Formula  Space group  experiment  Functional  Average volume per atom [Å3/atom]
Cs2Te2  P63/mmc  -  r²SCAN+rVV10  50.0
Al8BiAs7  F-43m  -  r²SCAN+rVV10  23.7
wurtzite GaP  -  GaP (F-43m): volume 20.24 Å³/atom (diffraction)  DFT-r2SCAN  20.3
ZrMoN2  P4/mmm  -  DFT-r2SCAN  11.2